r²SCAN gives PbCe2ThGe4O16 (P1, #1) a shear modulus of 44 GPa and a Young's modulus of 119 GPa.
r²SCAN gives the (112) surface of TiFePt<sub>2</sub> (#139) (slab: large) an adsorption energy of C by r2SCAN of 2.51 eV, an adsorption energy of O by r2SCAN of -1.21 eV and an adsorption energy of C less that of O by r2SCAN of 3.72 eV.
the study of a defect (r²SCAN, against HSE06's band edges) predicts that the H interstitial in Cu<sub>3</sub>POSe<sub>3</sub> (#8) has a defect's formation energy in mid-gap, under the growth that favours it of 1.24 eV.
r²SCAN predicts that SrRu<sub>2</sub>O<sub>6</sub> (#162) has a shear modulus of 43 GPa and a Young's modulus of 114 GPa.
r²SCAN+U predicts that CoTiTaO<sub>6</sub> (#35) has a shear modulus of 123 GPa and a Young's modulus of 317 GPa.
r²SCAN+rVV10 predicts that SnGeTeS (R3m) has an energy of formation of -0.22 eV/atom.
r²SCAN+rVV10 gives ordered ZnSn<sub>0.5</sub>Si<sub>0.5</sub>N<sub>2</sub> (#33) a bulk modulus of 182 GPa.
r²SCAN predicts that MoGe<sub>2</sub> (#129) has an energy of formation of -0.08 eV/atom.
r²SCAN predicts that Ba<sub>2</sub>LuH<sub>3</sub>O<sub>2</sub> (#66) has a density of 6.04 g/cm³ and a cohesive energy of 4.52 eV/atom.
r²SCAN+rVV10 gives CsTh<sub>2</sub>I<sub>5</sub> (#2) a calculated band gap of 0.33 eV.
r²SCAN+rVV10 predicts that the (2-10) surface of GdAgHg<sub>7</sub>Cd<sub>3</sub>Te<sub>4</sub>Se<sub>8</sub> (#1) has a surface energy of 0.29 J/m2.
r²SCAN gives Mg<sub>6</sub>ScZr<sub>5</sub>N<sub>12</sub> (#10) a volume of 11.4 Å³/atom.
r²SCAN+rVV10 gives Na<sub>2</sub>Ba<sub>4</sub>O<sub>5</sub> (#166) a volume of 18.4 Å³/atom.
r²SCAN+rVV10 predicts that Rb<sub>2</sub>YHfO<sub>3</sub>N (#64) has an energy of formation of -2.55 eV/atom.
r²SCAN predicts that Sc7C5 (C2/m) has a shear modulus of 47 GPa and a Young's modulus of 126 GPa.
HSE predicts that Si<sub>3</sub>C<sub>5</sub> (#121) has a calculated band gap of 2.13 eV.
DFT-LDA gives Ti<sub>5</sub>Ta<sub>3</sub>N<sub>8</sub> (#229) (compare: mixture) a volume in LDA of 9.56 Å³ per atom and a formation energy in LDA of -1.849 eV per atom.
r²SCAN predicts that the (311) surface of Hf<sub>2</sub>TaOs (#225) has a work function of 3.44 eV.
r²SCAN+D3 predicts that RbNa(HNO3)6(NO3)2 (R3) has a calculated band gap with spin-orbit coupling of 3.82 eV.
r²SCAN predicts that zinc-blende ZnS has an electronic permittivity by r2SCAN of 5.43. Experiment gives it an electronic permittivity of 5.13.
r²SCAN gives TaN (C2/m) a volume of 11.9 Å³/atom. In the lab, TaN (P6/mmm) shows a volume of 11.31 Å³/atom (diffraction).
r²SCAN+rVV10 predicts that Mo<sub>2</sub>Te<sub>3</sub> (#12) has an energy of formation of -0.22 eV/atom.
r²SCAN predicts that CsTh<sub>6</sub>Ga<sub>2</sub>Al<sub>5</sub>Ge<sub>2</sub>Si<sub>9</sub> (#187) has a density of 6.52 g/cm³, an energy above competing phases of 31 meV/atom, a cohesive energy of 4.86 eV/atom and a states at Fermi level of 0.49 per eV per atom.
r²SCAN gives Ca2Al6O11 (P42/mnm) a shear modulus of 130 GPa and a Young's modulus of 322 GPa.